| compound | symmetry | case | method | remark | result | observed |
|---|---|---|---|---|---|---|
| Al3In3N4As2 | P3m1, no. 156 | - | PBEsol | - | E_form -0.25 eV/atom | - |
| AlCu2Ag | F-43m, no. 216 | - | PBE | - | density of states within about 0.2 eV of the Fermi energy 0.273 states/eV per atom; mean Fermi velocity ⟨v_F⟩ 12.28 10⁵ m/s | - |
| AgCo | R-3m, no. 166 | at 6 GPa | PBE | - | magnetization M 0.85 μB/atom | - |
| Li2TaNbO6 | R-3 | -3% biaxial strain in the (0001) plane | HSE06@PBE | - | theoretical band gap 4.85 eV | - |
| hafnium nitride (HfN) | P6_3/mmc, no. 194 | - | PBE | without LO-TO splitting | highest phonon wavenumber at q = 0 (without LO–TO splitting) 640 1/cm | - |
| Ga3Mg3K2 | R3m, no. 160 | [11-20], [1-100] shear strain component = +2.25% | PET-OMat-S (machine-learned potential) | - | E_strain 0.211 meV atom⁻¹; shear stress σ_s 0.121 GPa | - |
| SrZn2P2 | P-3m1 | +4.5% shear strain between [11-20] and [0001] | r²SCAN | without LO-TO splitting | highest phonon wavenumber at q = 0 (without LO–TO splitting) 302 1/cm | SrZn2P2 (P-3m1): highest zone-centre phonon 313 cm⁻¹ (film, Raman) |
| LaCuOTe | P4/nmm | - | PBEsol | - | reciprocal of the direction-averaged inverse hole effective mass 0.399 m₀ | - |